Computed values

Q: What does PBE0 give for Sc2InGaN4 (P2_1/m, no. 11) (ε_biax = -0.8% in the (001) plane)?
A: The computed smallest direct gap is 3.289 eV.

Q: What does HSE06@PBE give for rock-salt NaBr (Fm-3m, no. 225) (ε_biax = +1.2% in the (001) plane)?
A: The computed smallest direct gap is 5.108 eV.
Experiment gives unstrained NaBr (Fm-3m) a band gap of 7.1 eV.

Task: estimate the vdW-DF result for MgCd2Se3 (P2_1, no. 4) (+1% uniaxial deformation along [010]).
Answer: computed smallest direct gap 1.441 eV

Task: estimate the LDA+SOC result for WSSe (P-6m2, no. 187).
Answer: computed smallest direct gap 0.762 eV
In the lab, WSSe (alloy, P63/mmc) shows an optical gap of 1.77 eV (1 layer, micro-photoluminescence peak).

Q: What does GW (G0W0 from PBE) give for Al4SbAs3 (P-43m, no. 215) (+3% uniaxial deformation along [001])?
A: The computed smallest direct gap is 1.208 eV.

Task: estimate the PBE result for AgAlB4C4 (P2/m, no. 10).
Answer: computed smallest direct gap 0.431 eV

Task: estimate the GW (G0W0 from PBEsol) result for WMoSSe3 (Cm, no. 8) (+1.8% shear deformation between [010] and [100]) (remark: doubtful: the k-points may have missed a band edge, or a crossing of bands).
Answer: computed smallest direct gap 1.637 eV

Q: What does PBE give for ScInN2 (P4/mmm) (+3% uniaxial strain along [001], other dimensions held) (remark: doubtful: the gap is so narrow that the bands may be crossed or inverted)?
A: The computed smallest direct gap is 0.296 eV.

Task: estimate the r2SCAN result for coesite (SiO2) (C2/c, no. 15).
Answer: computed smallest direct gap 6.713 eV
In the lab, SiO2 (P42/mnm) shows an optical gap of 8.75 eV (single crystal, 290 K, optical absorption threshold).

Task: estimate the PBE result for Zn2SeTe (P3m1).
Answer: computed smallest direct gap 0.443 eV
Experiment gives ZnSe0.5Te0.5 (alloy, F-43m) a band gap of 2.12 eV.

Task: estimate the HSE06 result for Sc2GeSiO7 (Cm) (+1.6% biaxial strain in the (001) plane).
Answer: computed smallest direct gap 6.598 eV

Task: estimate the PBEsol result for Mg4GeSiO8 (F-43m, no. 216) (keeping the Mg4SnSiO8 lattice).
Answer: computed smallest direct gap 3.363 eV

Q: What does HSE06@PBE give for GeSiO4 (C2, no. 5)?
A: The computed smallest direct gap is 6.464 eV.

Task: estimate the mBJ result for PbHgS2 (P3m1, no. 156) (keeping the PbCdS2 lattice).
Answer: computed smallest direct gap 1.726 eV

Task: estimate the HSE06@PBE result for LiSb3O8 (P2_1/c, no. 14) (at 3 GPa).
Answer: computed smallest direct gap 3.011 eV

Task: estimate the revTPSS result for InAl3As4 (Cm, no. 8) (+2% uniaxial deformation along [001]).
Answer: computed smallest direct gap 1.347 eV

Task: estimate the PBE result for vacancy-ordered double perovskite Rb2SnBr6 (keeping the K2SnBr6 lattice).
Answer: computed smallest direct gap 0.951 eV

Task: estimate the HSE06 result for zinc-blende SiGe (F-43m, no. 216).
Answer: computed smallest direct gap 2.277 eV

Q: What does GW (G0W0 from LDA) give for Al3P2As (P3m1, no. 156) (ε_biax = +1.5% in the (10-10) plane)?
A: The computed smallest direct gap is 2.707 eV.

Task: estimate the PBEsol result for SnGeSi2O8 (Immm, no. 71).
Answer: computed smallest direct gap 2.126 eV

Q: What does r2SCAN give for Sc2InN3 (C2/m, no. 12)?
A: The computed smallest direct gap is 1.707 eV.

Q: What does HSEsol give for Sr2PbTiO6 (I4/m, no. 87)?
A: The computed smallest direct gap is 3.173 eV.

Task: estimate the HSE06 result for Si4Ge3Sn (Pm, no. 6) (ε_biax = +1% in the (001) plane) (remark: doubtful: the step to a band edge, which was taken from another method's bands, may not hold here).
Answer: computed smallest direct gap 0.762 eV

Task: estimate the r2SCAN result for 27R-SiC (R3m, no. 160) (+3% uniaxial deformation along [0001]).
Answer: computed smallest direct gap 3.556 eV
In the lab, unstrained SiC (3C, F-43m) shows a smallest direct gap of 6.0 eV (298 K).